[DFT (PBEsol)] Co2SeS [P-6m2]: K0 = 169 GPa
[DFT (PBE)] Ba2BiTaO6 [R-3], +2% biaxial strain in the (0001) plane: cell parameter a = 6.271 Å, unit-cell parameter c = 14.59 Å, crystal density = 7.624 g/cm^3, average nearest-neighbor distance = 2.216 Å, shortest O–X distance (X in the first shell) = 2.025 Å, first-shell O bond distance (max.) = 2.025 Å
[DFT (PBE)] Ru5Ni3Ag2 [Cmmm]: theoretical band gap = 0.00 eV
[TPSS] Au2Bi [Fd-3m], at 1 GPa: theoretical band gap = 0.00 eV [measured: Au2Bi (Fd-3m) at ambient pressure: band gap 0 eV (a metal, no gap)]
[RPBE] Pb3ZrTi2O9 [Cmm2]: mean atomic volume = 15.4 Å^3/atom
[DFT (PBE)] NaLiMn2O4 [P2], uniaxial strain ε = -3% along [001]: theoretical band gap = 1.28 eV
[SevenNet-0 (machine-learned potential)] chalcopyrite copper gallium diselenide, P = 6 GPa (remark: without LO-TO splitting): highest optical phonon frequency at Γ = 250 cm^-1 [measured: CuGaSe2 (I-42d) at ambient pressure: highest zone-centre phonon 257 cm⁻¹ (polarised infrared reflectivity)]
[PBE+U] CaFe2Si2O8 [P-3c1]: cell parameter a = 5.279 Å, unit-cell parameter c = 15.18 Å
[SevenNet-l3i5 (machine-learned potential)] CsLaTi2Se6 [P-6m2]: mean atomic volume = 25.7 Å^3/atom
[r2SCAN meta-GGA] Sc2TaNbO8 [P2], shear strain of +4.5% between the [010] and [100] directions: average nearest-neighbor distance = 1.946 Å, shortest O–X distance (X in the first shell) = 1.867 Å, first-shell O bond distance (max.) = 2.265 Å
[r2SCAN meta-GGA] TiC2O6 [C222]: direction-averaged hole mass mh (harmonic mean) = 1.977 m0
[DFT (PBE)] Mg7Nb4V2 [R-3m]: mean atomic volume = 18.5 Å^3/atom
[DFT (PBEsol)] γ-lithium orthovanadate: mean atomic volume = 10.8 Å^3/atom [measured: Li3VO4 (Pmn21): volume 10.65 Å³/atom (diffraction)]
[CHGNet 0.3.0 (machine-learned potential)] Li4RuCo3O8 [R-3m]: wavenumber of the lowest-lying optical phonon at the Brillouin zone centre (negative if imaginary) = 122.2 cm^-1
[DFT (PBE)] Al3As2Sb [Imm2], uniaxial strain ε = -1% along [010]: theoretical minimum direct band gap = 1.098 eV
[r2SCAN meta-GGA] TaNb [Cmmm]: mean atomic volume = 18.1 Å^3/atom
[DFT (PBE)] CoZnO2 [P3m1], P3m1 order with 17% unlike pairs: net magnetic moment μ = 0.73 μB/atom
[DFT (PBEsol)] Hf2TaC3 [P-3m1]: mean atomic volume = 11.7 Å^3/atom
[r2SCAN meta-GGA] BaCaF4 [P4/mmm], +3% biaxial strain in the (001) plane: theoretical band gap = 6.77 eV
[DFT (PBE)] Mo2SbS2 [P21/m], uniaxial strain ε = -2% along [001]: cell parameter a = 6.620 Å, length of lattice vector b = 3.214 Å, unit-cell parameter c = 9.333 Å, crystal density = 6.560 g/cm^3, average nearest-neighbor distance = 2.465 Å, shortest Mo–X distance (X in the first shell) = 2.362 Å [measured: Mo2SbS2 (P21/m): a = 6.509, b = 3.182, c = 9.355 Å (powder X-ray diffraction, on the paper's own axes)]
[GW (G0W0@PBE)] TiSnS4 [I-4]: theoretical minimum direct band gap = 2.427 eV
[SevenNet-l3i5+D3(BJ) (machine-learned potential)] PZT 50/50 [P4mm], ε_biax = -3% in the (001) plane: mean atomic volume = 13.9 Å^3/atom
[DFT (PBEsol)] Mg3Zn5S7Se [P3m1], +1% biaxial strain in the (11-20) plane: total energy per atom referenced to zero strain = 1.332 meV atom⁻¹, average in-plane stress (tensile positive) = 1.134 GPa
[rVV10] CdPbO2 [P4mm]: mean atomic volume = 18.6 Å^3/atom